Calculated properties

Ni3Gd (R-3m, no. 166) by r2SCAN, at 300 K with vibrations → volume at 300 K with vibrations by r2SCAN 14.43 Å³ per atom [expt.: volume = 14.70 Å³/atom (diffraction)]
Sn2Mn (I4/mcm, no. 140) by r2SCAN, at 300 K with vibrations → volume at 300 K with vibrations by r2SCAN 21.56 Å³ per atom [expt.: volume = 19.94 Å³/atom (157 K, diffraction)]